formula & space group & system & functional & result & experiment \\
\hline
SrSi2 & P4/nmm & - & r2SCAN & mean atomic volume 23.8 Å3/atom & SrSi2 (P4132): volume = 23.26 Å³/atom (diffraction) \\
IrPt2Al2 & P-3m1 & at 20 GPa & PBEsol & mean atomic volume 13.8 Å3/atom & - \\
PbAgBaNaSe4 & I-4, No. 82 & - & HISS & mean atomic volume 29.7 Å3/atom & - \\
Cu2CdGeSe3Te & Cm & - & PBEsol & theoretical bandgap energy 0.00 eV & - \\
GaAuSr4 & P4/mmm, No. 123 & - & SG4 & theoretical bandgap energy 0.00 eV & - \\
Cu3MnAu8 & C2/m, No. 12 & - & HSE06 & mean density of states in a window of roughly ±0.4 eV centred on EF 0.251 states/eV per atom; spin polarization ratio near the Fermi energy -4.25 %; largest atomic spin magnetic moment 4.520 μB & - \\
HfMoGe4 & C2/m & - & r2SCAN+SOC & mean atomic volume 16.4 Å3/atom & - \\
AuMg5 & P4/mmm, No. 123 & - & MS-B86bl & formation energy per atom -0.22 eV atom⁻¹ & - \\
MoLaN3 & Ama2, No. 40 & - & PBEsol & formation energy per atom -0.98 eV atom⁻¹ & - \\
Cd4Mo & Im-3m, No. 229 & on the lattice of MoIn4 & HSE06 & mean density of states in a window of roughly ±0.2 eV centred on EF 0.349 states/eV per atom; spin polarization ratio near the Fermi energy -72.10 %; largest atomic spin magnetic moment 2.864 μB & - \\
Zn2IBr3 & P-4m2 & - & r2SCAN & mean atomic volume 27.1 Å3/atom & - \\
Al4NiLaGe2 & R-3m, No. 166 & +1% biaxial strain in the (0001) plane & PBEsol & frequency of the lowest Γ-point optical mode (negative values denote imaginary frequencies) 76.81 1/cm & - \\